First-principles data

Calculations on BaInAlO4 (I4mm) with HSE06 yield an average volume per atom of 13.0 A^3/atom.
With r²SCAN+rVV10, we obtain for WTe2 (P63mc) an average volume per atom of 25.6 A^3/atom.
With rev-vdW-DF2, we obtain for Bi4SeSTe4 (C2/m) (C2/m order with 100% unlike pairs) an average volume per atom of 32.4 A^3/atom.
With LAK, we obtain for α-TeO2 (+2% biaxial strain in the (001) plane) an average volume per atom of 16.0 A^3/atom. As measured, unstrained TeO2 (P41212) has a volume of 14.70 Å³/atom (diffraction).
Calculations on TaTiSi (P4/nmm) with HISS yield an average volume per atom of 16.2 A^3/atom.
Calculations on K2Au2ZrTe4 (C222) with r2SCAN yield an average volume per atom of 32.7 A^3/atom.
Calculations on TaNbN (Cm) (+0.75% biaxial strain in the (001) plane) with r2SCAN yield an average volume per atom of 13.5 A^3/atom.
With SOGGA, we obtain for Nb4Zn3 (P6/mmm) an average volume per atom of 15.6 A^3/atom.
Calculations on W2MoS4Te2 (Cm) with PET-MAD-S 1.6+D3(BJ) (machine-learned potential) yield an average volume per atom of 20.4 A^3/atom.
With r2SCAN, we obtain for In6NSb2PAs2 (Cm) (+1.2% biaxial strain in the (001) plane) an average volume per atom of 27.7 A^3/atom.
Calculations on Ca2Fe2Ge2N (C2/m) with PBEsol yield an average volume per atom of 15.9 A^3/atom.
With r2SCAN, we obtain for Co2AsO6 (P-31m) an average volume per atom of 8.5 A^3/atom.